{"compound": "Pb2ZrTiO6", "space_group": "Pm", "system": "neutral H interstitial, 30-atom cell", "method": "r2SCAN meta-GGA", "remark": "doubtful", "computed largest energy gap near the Fermi level [eV]": 2.652}
{"compound": "MgCdZn4O6", "space_group": "P1, #1", "system": "neutral fluorine in an interstitial position (F_{i}), periodic cell with 24 atoms", "method": "DFT (PBE)", "remark": "doubtful: the moment doesn't fit the electron count, so bands are partly filled on this k-mesh", "computed largest energy gap near the Fermi level [eV]": 1.071, "computed gap between the highest occupied and lowest unoccupied levels [eV]": 0.000}
{"compound": "GaAlO3", "space_group": "R32, #155", "system": "neutral gallium vacancy (V_{Ga}), periodic cell with 40 atoms", "method": "DFT-LDA", "computed largest energy gap near the Fermi level [eV]": 3.417, "computed gap between the highest occupied and lowest unoccupied levels [eV]": 0.000, "experimental value": "GaAlO3 (alloy, R-3c): band gap = 6.45 eV (film, XPS energy-loss onset)"}
{"compound": "ReNCl4", "space_group": "I4, #79", "system": "oxygen dopant on a nitrogen site (O_{N}), substituted fraction x = 1/4", "method": "HSE06 hybrid DFT", "remark": "doubtful", "computed largest energy gap near the Fermi level [eV]": 1.036}